Q: What does r2SCAN+rVV10 give for Cr2Ge3O10 in Cm?
A: The density is 5.74 g/cm³ and the D(E_F) is 0.04 per eV per atom.

Task: estimate the r2SCAN+rVV10 result for PO in P-3m1.
Answer: volume per atom 16.9 Å^3/atom

Q: What does DFT (r2SCAN) give for Mn3C in P6322?
A: The bulk modulus K is 84 GPa.

Q: What does r2SCAN+rVV10 give for wurtzite HgS?
A: The volume per atom is 25.6 Å^3/atom.
As measured, HgS (F-43m) has a volume of 25.05 Å³/atom (diffraction).